Simulation summary

TPSS run on diantimony tetroxide (P4_2/mnm), cell parameters taken from BiO2 finished: DOS within ~0.2 eV of EF = 0.347 states/eV per atom
PBEsol run on anti-Ruddlesden–Popper Ca4As2O (I4/mmm) finished: Hill shear modulus = 43.60 GPa, Young's modulus (Voigt–Reuss–Hill average) = 105.8 GPa, stiffness matrix element C11 = 135.8 GPa, stiffness matrix element C12 = 22.43 GPa, stiffness matrix element C13 = 30.15 GPa
PET-OMat-S (machine-learned potential) run on titanium nitride, (001) biaxial strain, ε = -0.75% finished: strain energy per atom = 2.002 meV/atom, mean biaxial stress (tension positive) = -4.593 GPa
SevenNet-l3i5 (machine-learned potential) run on Mg4Zn3O7 (Cm) finished: incompressibility = 158 GPa
PBEsol+D3 run on Hg2SSe (P-4m2), +1% equibiaxial strain in (001), other strain components zero finished: lowest optical phonon frequency at Γ (imaginary shown as negative) = 30.92 cm-1
LDA run on VReSe4 (P-6m2), cell parameters taken from MoReSe4 finished: DOS within ~0.2 eV of EF = 0.973 states/eV per atom, maximum atom-resolved spin moment = 0.000 Bohr magnetons
r²SCAN run on K2PdCl4 (P4/mmm), +1.5% biaxial strain in the (001) plane, other dimensions held finished: lowest optical phonon frequency at Γ (imaginary shown as negative) = 83.01 cm-1
PBEsol run on Li4NaF5 (I4/mmm) (remark: doubtful) finished: hole effective mass (harmonic mean over directions) = 2.260 mₑ
PET-MAD-S 1.6+D3(BJ) (machine-learned potential) run on SrTiO3 (R3m) (remark: without LO-TO splitting) finished: highest-frequency Γ mode without LO–TO splitting = 535 cm-1 [experimental value: SrTiO3 (cubic perovskite, Pm-3m): highest zone-centre phonon 544 cm⁻¹ (single crystal, 300 K, infrared ellipsometry)]
LDA run on MgZnO2 (P3m1), -1.5% biaxial strain in the (0001) plane finished: lowest optical phonon frequency at Γ (imaginary shown as negative) = 122.6 cm-1, mean electronic dielectric constant ε∞ = 3.734, direction-averaged n(0) = 1.932
LDA run on ZrWC2 (Pmm2), -3% strain along [001], no Poisson relaxation finished: DOS within ~0.2 eV of EF = 0.691 states/eV per atom, mean Fermi speed = 3.246 10⁵ m/s, strain energy per atom = 15.32 meV/atom, uniaxial stress (+ tensile, − compressive) = -15.27 GPa
SCAN run on Hf3Zr5Si8 (Pm) finished: DOS within ~0.4 eV of EF = 0.277 states/eV per atom